Within PET-OMat-S (machine-learned potential), hexagonal SrAuAs (P6<sub>3</sub>/mmc, no. 194) ((10-10)-plane biaxial strain: +3%, cell clamped out of plane) is found to have a total energy per atom referenced to zero strain of 17.00 meV/atom and a mean biaxial stress (tension positive) of 3.312 GPa.
Ga2AlPAs2 (Pm) (+2% biaxial strain in the (001) plane, other dimensions held) was studied in GGA-PBE, where its m<sub>h</sub>* (harmonic average over directions) equals 0.150 m_e.
Within optB88-vdW, 1T-HfSe2 (P-3m1) (+3% biaxial strain in the (0001) plane, other dimensions held) is found to have a total energy per atom referenced to zero strain of 18.66 meV/atom and a mean biaxial stress (tension positive) of 3.711 GPa.
Within LDA, monoclinic CrPb<sub>2</sub>O<sub>5</sub> (C2/m, no. 12) (+0.8% strain applied along the [100] axis) is found to have a total energy per atom referenced to zero strain of 0.239 meV/atom and a uniaxial stress (tension positive) of 0.625 GPa.
Within TPSS, ReS₂Te₂V (P6̄m2) (remark: doubtful: it includes the strain energy of another functional's geometry) is found to have a heat of formation of -0.33 eV per atom.
zinc blende Si<sub>0.5</sub>Ge<sub>0.5</sub> was studied in PBE+SOC, where its heat of formation equals 0.04 eV per atom.
Within LDA, tetragonal CoNiSi<sub>4</sub> (P4/mmm, no. 123) is found to have a heat of formation of -0.57 eV per atom.
Within MACE-MPA-0 (machine-learned potential), tetragonal Fe<sub>6</sub>CuNi (P4/mmm, no. 123) (remark: without LO-TO splitting) is found to have a top zone-centre optical mode of 263 cm-1.
Within revPBE, tetragonal La<sub>2</sub>NiLiSb<sub>4</sub> (P-4m2, no. 115) ((100) in-plane biaxial strain of -1%) is found to have a calculated band gap E<sub>g</sub> of 0.00 eV.
O3-NaRhO2 (R-3m) (+1.5% biaxial strain in the (0001) plane) was studied in GGA-PBEsol, where its total energy per atom referenced to zero strain equals 4.325 meV/atom and its mean biaxial stress (tension positive) equals 4.533 GPa.
Within GGA-PBE, monoclinic HfSiO<sub>4</sub> (hafnium silicate) (C2, no. 5) is found to have an average volume per atom of 23.1 Å3/atom. Experiment gives HfSiO4 (I41/amd) a volume of 10.73 Å³/atom (diffraction).
Within SevenNet-l3i5 (machine-learned potential), AgIn (P4/mmm) (+3% biaxial strain in the (110) plane) (remark: doubtful: it relaxed to a cell whose proportions differ from the given one's by over 8%) is found to have a total energy per atom referenced to zero strain of 4.108 meV/atom and a mean biaxial stress (tension positive) of 1.032 GPa.
Within GGA-PBEsol, Co3Pt2Cu3 (P4mm) (+1.8% shear strain between [001] and [110]) is found to have a density of states within about 0.2 eV of the Fermi energy of 0.883 states/eV per atom, a spin polarization P close to the Fermi level of -56.12 %, a largest local spin magnetic moment μ<sub>spin</sub> of 1.723 μB, a total energy per atom referenced to zero strain of 1.465 meV/atom and a stress in shear of 2.160 GPa.
Within GGA-PBE, monoclinic ordered Ge<sub>1.5</sub>Si<sub>1.5</sub>N<sub>4</sub> (C2, no. 5) (+1% strain applied along the [100] axis) is found to have a distance from Ge to its farthest first-shell neighbor of 1.882 angstrom and an average lateral strain of -0.242 %.
monoclinic YGa<sub>2</sub>AlN<sub>4</sub> (Pm, no. 6) (+1.6% strain applied along the [100] axis) was studied in GGA-PBEsol, where its distance from N to its farthest first-shell neighbor equals 2.284 angstrom and its average lateral strain equals -0.455 %.
rhombohedral AgCu<sub>3</sub>Ni<sub>2</sub>Sn<sub>2</sub> (R3m, no. 160) was studied in MS2, where its density of states within about 0.2 eV of the Fermi energy equals 0.380 states/eV per atom.
Within vdW-DF-cx, KLaHf2O6 (Amm2) is found to have a conduction-band effective mass of 0.61 m_e.
A 2D form of SnGeBi<sub>4</sub>Te<sub>8</sub> was studied in revTPSS, where its electron affinity χ equals 4.28 eV.
delta-niobium nitride was studied in r²SCAN+rVV10, where its density of states within about 0.2 eV of the Fermi energy equals 0.459 states/eV per atom.
rhombohedral ordered Mg<sub>0.5</sub>Hg<sub>0.5</sub>Se (R3m, no. 160) was studied in GGA-PBE, where its calculated band gap E<sub>g</sub> equals 0.19 eV.
monoclinic In<sub>3</sub>Ga<sub>2</sub>AlAs<sub>6</sub> (Cm, no. 8) was studied in LDA, where its average volume per atom equals 24.8 Å3/atom.
trigonal MgCd<sub>2</sub>S<sub>3</sub> (P3m1, no. 156) was studied in GGA-PBE (remark: without LO-TO splitting), where its top zone-centre optical mode equals 344 cm-1.
Within r²SCAN, orthorhombic ordered Ta<sub>0.5</sub>Nb<sub>0.5</sub>P (Pmm2, no. 25) (remark: doubtful) is found to have an average v<sub>F</sub> of 3.615 10⁵ m/s.
Within GGA-PBE, rhombohedral aluminum carbide (-1% strain applied along the [0001] axis) is found to have a lattice parameter a of 3.360 angstrom, a lattice parameter c of 24.88 angstrom, a calculated density of 2.948 g/cm^3, an avg. NN distance r<sub>NN</sub> of 1.968 angstrom, a distance from carbon to the closest atom in its first coordination shell of 1.917 angstrom and a distance from C to its farthest first-shell neighbor of 2.178 angstrom. In the lab, unstrained Al4C3 (D7_1, R-3m) shows a = 3.329, c = 24.933 Å. In the lab, unstrained Al4C3 (R-3m) shows a density of 3 g/cm³ (X-ray density, X-ray diffraction).
Within RPBE, cubic cadmium sulphide (F-43m, no. 216) is found to have a G<sub>Hill</sub> of 17.06 GPa, a modulus of elasticity (Hill average) of 45.49 GPa, an elastic stiffness coefficient c<sub>44</sub> of 23.70 GPa, an aggregate shear-wave velocity V<sub>S</sub> of 1.974 km s⁻¹ and a Θ<sub>D</sub> (elastic) of 218.7 K. Experiment gives CdS (P63mc) a Young's modulus of 45 GPa. Experiment gives CdS (hexagonal, P63mc) a shear modulus of 15 GPa (polycrystal, 293 K). Experiment gives CdS (hexagonal, point group 6mm, P63mc) a transverse speed of sound of 1800 m/s (single crystal, shear mode). Experiment gives CdS (wurtzite, P63mc) a Debye temperature of 219 K (0 K).
3R-tungsten disulfide (at 4.5 GPa) was studied in PBE+D3(BJ), where its lattice parameter a equals 3.125 angstrom, its lattice parameter c equals 17.31 angstrom, its calculated density equals 8.438 g/cm^3, its avg. NN distance r<sub>NN</sub> equals 2.394 angstrom, its distance from sulfur to the closest atom in its first coordination shell equals 2.393 angstrom and its distance from S to its farthest first-shell neighbor equals 2.395 angstrom. As measured, WS2 (3R, R3m) at ambient pressure has a = 3.162, c = 18.35 Å and a density of 7.73 g/cm³.
Within PBE+D3(BJ), rhombohedral ordered GaP<sub>0.2</sub>As<sub>0.8</sub> (R3m, no. 160) ((0001) in-plane biaxial strain of +1.5%) is found to have a conduction-band effective mass of 0.03 m_e.
cubic LAO ((001) in-plane biaxial strain of +1.6%) was studied in r²SCAN+D4, where its calculated E<sub>g</sub> (direct) equals 3.910 eV. As measured, unstrained LaAlO3 (R-3c) has a band gap of 5.6 eV (single crystal, optical measurement).
Within HSE06@PBE, rhombohedral Cs<sub>2</sub>MgS<sub>2</sub>O<sub>6</sub> (R-3m, no. 166) is found to have a calculated E<sub>g</sub> (direct) of 6.320 eV.
A sheet of ZrSnS4 (on the lattice of ZrSnSe4) was studied in r²SCAN, where its valence band maximum below the vacuum level equals 7.03 eV.
Within GGA-PBEsol, nickeline (nickel arsenide) (P6<sub>3</sub>/mmc, no. 194) (remark: without LO-TO splitting) is found to have a top zone-centre optical mode of 298 cm-1.
tetragonal Li<sub>2</sub>TaNbO<sub>6</sub> (P4/m, no. 83) was studied in HSE06, where its calculated band gap E<sub>g</sub> equals 3.29 eV.